{"compound": "SrMg2CaH8", "space_group": "P-3m1", "system": "in the SrMg2FeH8 lattice", "method": "DFT (PBE)", "calculated band gap [eV]": 0.43}
{"compound": "NbW2MoSe8", "space_group": "Pmm2", "system": "+3% uniaxial strain along [001], other dimensions held", "method": "PBE+D3(BJ)", "calculated band gap [eV]": 0.00}
{"compound": "GeBi2Te4", "system": "2D sheet, uniaxially strained in-plane by +1.6%, normal to a shortest lattice vector, remaining dimensions unchanged", "method": "DFT (PBE)", "ionization energy [eV]": 5.24}
{"compound": "ZnGeSe2", "space_group": "R-3m", "method": "DFT-LDA", "minimum optical phonon frequency ω_min at the Γ point (imaginary modes negative) [cm⁻¹]": 32.18}
{"compound": "TaNbAsP", "space_group": "Imm2", "system": "+0.5% biaxial strain in the (100) plane", "method": "DFT (PBE)", "a-axis lattice constant [Å]": 3.361, "lattice parameter b [Å]": 3.450, "unit-cell edge length c [Å]": 11.64, "calculated density [g/cm^3]": 9.344, "average nearest-neighbor distance [Å]": 2.565, "shortest Ta–neighbor distance in the first coordination shell [Å]": 2.574}
{"compound": "MnHgSeTe", "space_group": "P3m1", "method": "MS2", "remark": "not the ground state", "calculated band gap [eV]": 0.00}
{"compound": "WMoS2Se2", "space_group": "Cm", "system": "(100) biaxial strain, ε_∥ = +1%, ε_⊥ = 0", "method": "PBE0@PBE", "calculated band gap [eV]": 1.79, "measured": "WMoS2Se2 (alloy, P63/mmc): optical gap 1.74 eV (nanostructure, UV-Vis absorbance)"}
{"compound": "Zr2CoAg", "space_group": "Amm2", "system": "-1.5% biaxial strain in the (010) plane", "method": "DFT-LDA", "electronic DOS in a window of about ±0.2 eV centered on the Fermi energy [states/eV per atom]": 0.921, "average v_F [10⁵ m/s]": 2.246}
{"compound": "SMoO6", "space_group": "P21/m", "method": "DFT (PBEsol)", "atomic volume [Å³/atom]": 12.8, "measured": "SMoO6 (C2/c): volume 14.08 Å³/atom (153 K, diffraction)"}
{"compound": "BaAl2PbO6", "space_group": "P4/mmm", "method": "MS2", "remark": "doubtful: it includes the strain energy of another functional's geometry", "formation enthalpy [eV atom⁻¹]": -2.33}
{"compound": "Ge5Si", "space_group": "Imm2", "system": "+0.5% biaxial strain in the (001) plane", "method": "DFT (PBEsol)", "a-axis lattice constant [Å]": 4.016, "lattice parameter b [Å]": 12.03, "unit-cell edge length c [Å]": 5.609, "calculated density [g/cm^3]": 4.796, "average nearest-neighbor distance [Å]": 2.429, "shortest Ge–neighbor distance in the first coordination shell [Å]": 2.411}
{"compound": "TiSiO4", "space_group": "P2", "method": "MACE-MPA-0+D3(BJ) (machine-learned potential)", "B_0 [GPa]": 26}